First-principles data

Formula & Symmetry & Case & Method & Remark & Result & observed \\
\hline
B11 TiAg & P4/nmm & at 3 GPa & LDA & doubtful & density of states N(E) averaged over approximately EF ± 0.2 eV 0.514 states/eV per atom; average band velocity magnitude at EF 3.465 10⁵ m/s & - \\
trigonal BaAlSiH & P3m1 & - & revPBE & - & cell volume per atom 21.8 Å³/atom & - \\
tetragonal Sr2ScNbO6 & P4/mmm & - & MACE-MPA-0 (machine-learned potential) & - & Voigt–Reuss–Hill shear modulus 89.24 GPa; isotropic Young's modulus in the Voigt–Reuss–Hill (VRH) scheme 222.5 GPa; C11 260.9 GPa; C12 101.8 GPa; C13 74.13 GPa; C33 295.1 GPa & - \\
B1 PbSe & - & - & PBEsol & - & calculated lowest direct bandgap 0.172 eV & smallest direct gap 0.29 eV (rocksalt, 300 K, direct) \\
Pb2Pd3Al & R-3m & - & PBEsol & - & calculated VBM–CBM gap 0.00 eV & - \\
Cd4SSe2Te & Pm & - & PET-OMat-S+D3(BJ) (machine-learned potential) & - & Voigt–Reuss–Hill shear modulus 13.56 GPa; isotropic Young's modulus in the Voigt–Reuss–Hill (VRH) scheme 37.23 GPa & - \\
Y2ScGaN4 & R-3m & - & r²SCAN & - & calculated lowest direct bandgap 1.801 eV & - \\
hexagonal ordered Hf0.5Ti0.5N & P-6m2 & - & SevenNet-0 (machine-learned potential) & - & formation energy from the elements -1.72 eV/atom & - \\
beta-Pd3Mg & - & - & PET-OMAD-S (machine-learned potential) & without LO-TO splitting & ω_max(Γ) 261 cm-1 & - \\
Ba2LaSbO6 & C2/m & - & PBE & - & calculated lowest direct bandgap 4.101 eV & - \\
tetragonal Mn2Ni3Au3 & P-4m2 & - & LDA (VWN) & doubtful & density of states N(E) averaged over approximately EF ± 0.2 eV 0.296 states/eV per atom; degree of spin polarisation around EF 42.31 % & - \\
trigonal GeInSb3S7 & P3m1 & in the GeBiSb3S7 lattice & LDA & - & directionally averaged hole effective mass (harmonic mean) 1.475 m_0 & - \\
Nb & Im-3m & - & WC & - & cell volume per atom 17.6 Å³/atom & volume 18.56 Å³/atom (diffraction) \\
HfSn3Se6S2 & - & two-dimensional (2D) nanosheet & PBE & - & directionally averaged hole effective mass (harmonic mean) 0.449 m_0 & - \\
monoclinic ordered HfGe0.5Si1.5 & C2 & in the Ti2GeSi3 lattice & PBEsol & - & average nearest-neighbour interatomic distance 2.535 Å; mean distance between the hafnium site and the 10 closest atoms 2.690 Å & - \\
orthorhombic TiSiO4 & Cmmm & (001) in-plane biaxial strain of -0.75% & PBEsol & doubtful & static k value 74.6 & Ti0.5Si0.5O2 (alloy): static permittivity 23 (sol-gel film calcined at 600 C, 0.5 kHz to 13 MHz, approximate) \\